1. AgInSn2 [P-6m2]: r²SCAN mean atomic volume 26.0 Å³/atom
2. ZnGeO3 ilmenite: PBE mean atomic volume 10.3 Å³/atom
3. RbC8 [Fddd]: PBE mean atomic volume 13.7 Å³/atom
4. TiSe2 [P42/nmc], at 4 GPa: GFN1-xTB (tight binding) (remark: doubtful) mean atomic volume 18.7 Å³/atom [measured: TiSe2 (P-3m1) at ambient pressure: volume = 21.60 Å³/atom (diffraction)]
5. SiO2 [Cc], -3.6% uniaxial strain along [010]: PBEsol mean atomic volume 14.8 Å³/atom [measured: unstrained SiO2 (Cc): volume = 14.74 Å³/atom (diffraction)]
6. PtFe3 [R-3m]: PBEsol mean atomic volume 12.6 Å³/atom [measured: PtFe3 (Pm-3m): volume = 12.97 Å³/atom (diffraction)]
7. Bi2AlGaO6 [R-3], at 15 GPa: PBE mean atomic volume 10.7 Å³/atom
8. Sc3Zn2InO8 [Cm]: MACE-MPA-0 (machine-learned potential) mean atomic volume 12.9 Å³/atom
9. Ag, at 6 GPa: r²SCAN mean atomic volume 16.5 Å³/atom [measured: Ag (Fm-3m) at ambient pressure: volume = 16.87 Å³/atom (diffraction)]
10. Ga3P2As [Cm], Cm order: MACE-MPA-0 (machine-learned potential) mean atomic volume 21.7 Å³/atom
11. ordered Ge0.2Sn0.8 [R-3m]: MACE-MPA-0 (machine-learned potential) mean atomic volume 33.2 Å³/atom
12. Li2CdSnS4 [Pmn21], +2.4% biaxial strain in the (001) plane: PBEsol mean atomic volume 23.0 Å³/atom [measured: unstrained Li2CdSnS4 (Pmn21): volume = 22.48 Å³/atom (296 K, diffraction)]
13. Li3BN2 [I41/amd]: PBE mean atomic volume 9.6 Å³/atom [measured: Li3BN2 (P42/mnm): volume = 9.45 Å³/atom (diffraction)]
14. ordered RuGe0.25Si0.75 [R3], +3% biaxial strain in the (11-20) plane: PBE mean atomic volume 14.2 Å³/atom
15. HfZrSn2S8 [P3m1], +1.6% biaxial strain in the (0001) plane: LDA mean atomic volume 21.9 Å³/atom
16. TaW2MoSe8 [P3m1]: PBE+D3(BJ) mean atomic volume 20.2 Å³/atom
17. GaBi [R-3m]: PBE mean atomic volume 26.9 Å³/atom
18. rocksalt CuO: LDA mean atomic volume 8.9 Å³/atom [measured: CuO (C2/c): volume = 10.11 Å³/atom (diffraction)]
19. InAuSb2 [P3m1]: PET-OMat-S (machine-learned potential) mean atomic volume 33.1 Å³/atom
20. PdNiSi2 [Pmn21]: PBEsol mean atomic volume 13.3 Å³/atom
21. Ni, +1.6% uniaxial strain along [001]: EAM (force field) mean atomic volume 10.9 Å³/atom [measured: unstrained Ni (Fm-3m): volume = 10.94 Å³/atom (diffraction)]
22. Hf2P3I3 [Pm], -1% biaxial strain in the (001) plane: PBE+D3(BJ) mean atomic volume 28.6 Å³/atom
23. CoNiGeSi [P21/m], -1% biaxial strain in the (010) plane: revPBE mean atomic volume 12.9 Å³/atom
24. Ta2Nb2Si3Ge [Pm], +1.5% biaxial strain in the (001) plane: PBEsol mean atomic volume 16.1 Å³/atom
25. GaN [P63/mmc]: rSCAN mean atomic volume 9.7 Å³/atom [measured: GaN (P63mc): volume = 11.52 Å³/atom (diffraction)]
26. GdTaO4 [P2/c], +3% biaxial strain in the (001) plane: PBEsol mean atomic volume 12.9 Å³/atom [measured: unstrained GdTaO4 (P2/c): volume = 12.61 Å³/atom (diffraction)]
27. GaAl4P4As [R3m], at 2 GPa: GFN1-xTB (tight binding) mean atomic volume 21.1 Å³/atom
28. AgLaO2 [R-3m]: SevenNet-0+D3(BJ) (machine-learned potential) mean atomic volume 15.6 Å³/atom
29. Rb3K3Au2O2 [P-4m2]: SevenNet-l3i5 (machine-learned potential) mean atomic volume 32.8 Å³/atom
30. ordered Sn0.5Ge0.5Se2 [P2/m], -1% uniaxial strain along [001]: LDA mean atomic volume 23.0 Å³/atom
31. Pb2SeTe [Pmc21]: PBEsol mean atomic volume 31.3 Å³/atom
32. HfGe3O8 [P-42m]: SevenNet-l3i5 (machine-learned potential) mean atomic volume 10.4 Å³/atom